Calculated properties

Ag$_{2}$Mo$_{3}$O$_{16}$Te$_{3}$ [C2, no. 5] by DFT-PBEsol -> volume 14 Å^3/atom [observed: volume 14.22 Å³/atom (293 K, diffraction)]
HgSeTe$_{4}$Zn$_{4}$ [Cm, no. 8], +1.5% biaxial strain in the (001) plane, other dimensions held by DFT-PBEsol -> energy relative to the unstrained structure 4.206 meV per atom, half-trace of the in-plane stress tensor (compression negative) 1.560 GPa
Sr2ZnSe2F2 [P-4m2] by SevenNet-l3i5 (machine-learned potential) -> bulk modulus K 53 GPa
RbN3 [P4/mmm] by DFT-r2SCAN -> frequency of the lowest Γ-point optical mode (negative values denote imaginary frequencies) 103.0 cm-1
GeO$_{6}$PbTe [P312, no. 149] by DFT-r2SCAN -> E$_{f}$ -1.4 eV per atom
AgCu$_{2}$FrSe$_{2}$ [C2/m, no. 12], -1% biaxial strain in the (010) plane by r2SCAN+D3(BJ) -> frequency of the lowest Γ-point optical mode (negative values denote imaginary frequencies) 45.93 cm-1, mean electronic dielectric constant ε$_{∞}$ 5.061, isotropically averaged refractive index n(λ → ∞) 2.250
La2Br4ICl [Amm2], +3.6% shear strain between [010] and [100] by DFT-PBEsol -> energy relative to the unstrained structure 2.545 meV per atom, τ 0.700 GPa
BaO$_{8}$P$_{2}$Si [C2/m, no. 12] by DFT-r2SCAN -> static dielectric constant κ 8
CuTi$_{2}$V$_{3}$ [R$\bar{3}$m, no. 166] by DFT-HSE06 -> frequency of the lowest Γ-point optical mode (negative values denote imaginary frequencies) 115.2 cm-1
Se$_{6}$TiZr [Pm, no. 6] by rVV10 -> bulk modulus K 36 GPa
CuHfInPd [F$\bar{4}$3m, no. 216], +1.5% biaxial strain in the (110) plane by DFT-PBEsol -> calculated E$_{gap}$ 0.0 eV
MoN$_{2}$Zn [P6$_{3}$/mmc, no. 194], -0.5% biaxial strain in the (0001) plane by PBEsol on HSE06 bands + SOC -> orientation-averaged electron mobility at 300 K 101.8 cm²/(V s), μ$_{n}$ (∥ strain plane, avg., 300 K) 90.00 cm²/(V s), out-of-plane component of the electron mobility μ$_{n}$ under in-plane strain (300 K) 125.3 cm²/(V s), μ$_{h}$ (300 K, directional average) 67.68 cm²/(V s), average hole mobility in the strained plane at 300 K 66.74 cm²/(V s), hole mobility μ$_{⊥}$ at 300 K (perpendicular to the strain plane) 69.57 cm²/(V s)
Ir$_{7}$Rh$_{2}$ [P$\bar{3}$1m, no. 162] by MACE-MPA-0 (machine-learned potential) -> VRH shear modulus G 211.1 GPa, VRH-averaged elastic modulus E 540.1 GPa, second-order elastic constant C$_{11}$ 709.7 GPa, second-order elastic constant C$_{12}$ 271.4 GPa, second-order elastic constant C$_{13}$ 244.7 GPa, second-order elastic constant C$_{33}$ 727.9 GPa
MgAgZn2 [I4/mmm] by optB86b-vdW -> DOS near E$_{F}$ (about ±0.2 eV) 0.272 states/eV per atom, average band velocity magnitude at E$_{F}$ 10.25 10⁵ m/s
IrMg$_{2}$Pd [Fm$\bar{3}$m, no. 225] by DFT-PBEsol -> electron-phonon resistivity at 300 K 4 uOhm cm
AsLuO$_{8}$PY [I$\bar{4}$m2, no. 119] by r2SCAN+D3(BJ) -> frequency of the lowest Γ-point optical mode (negative values denote imaginary frequencies) 97.49 cm-1, mean electronic dielectric constant ε$_{∞}$ 3.270, isotropically averaged refractive index n(λ → ∞) 1.808, double refraction (n$_{e}$ − n$_{o}$) 0.099
Al$_{3}$As$_{4}$Sb [P3m1, no. 156] by DFT-PBEsol -> DOS near E$_{F}$ (about ±0.2 eV) 0.235 states/eV per atom
Mo$_{2}$Ru$_{4}$Si$_{5}$Ti [I4/mmm, no. 139] by DFT-PBEsol -> bulk modulus K 258 GPa
Ni$_{3}$Ti$_{2}$ [C2/m, no. 12], on the lattice of Ti2Pt3 by SOGGA -> calculated E$_{gap}$ 0.0 eV
MnSi4 [Im-3m] by DFT-HSE06 (remark: doubtful) -> E$_{f}$ 0.4 eV per atom
Ag$_{2}$GeTe$_{3}$ [Cm, no. 8] by DFT-r2SCAN -> a-axis lattice constant 7.784 Å, cell length b 13.23 Å, unit-cell parameter c 4.467 Å, theoretical density 5.916 g cm⁻³, average nearest-neighbor distance ⟨d$_{NN}$⟩ 2.666 Å, average distance d$_{avg}$ from Ge to the 4 nearest atoms 2.661 Å
Al$_{4}$AsP$_{3}$ [R3m, no. 160], -1.5% biaxial strain in the (0001) plane by PET-OMat-S (machine-learned potential) -> lattice thermal conductivity at 300 K, averaged over x, y and z 45.59 W/(m·K), κ$_{lat}$ ⊥ c at 300 K 54.89 W/(m·K), Tr(κ$_{L}$)/3 at 300 K with zero isotopic mass variance 45.59 W/(m·K)
GaHfZr$_{4}$ [P4/mmm, no. 123] by DFT-r2SCAN -> DOS near E$_{F}$ (about ±0.4 eV) 1.100 states/eV per atom, maximum zone-centre phonon frequency ω$_{max}$ of the modelled cell 216.6 cm-1
GeS$_{4}$Sc$_{2}$ [R$\bar{3}$m, no. 166] by DFT (LDA) (remark: doubtful: it includes the strain energy of another functional's geometry) -> E$_{f}$ -0.9 eV per atom